DFT results

1. karrooite (magnesium dititanate) (Cmcm), ε_biax = +1.6% in the (010) plane: rigid-ion Morse (force field) V/N 11.9 Å^3/atom; vs observed: unstrained MgTi2O5 (Cmcm): volume 11.37 Å³/atom (diffraction)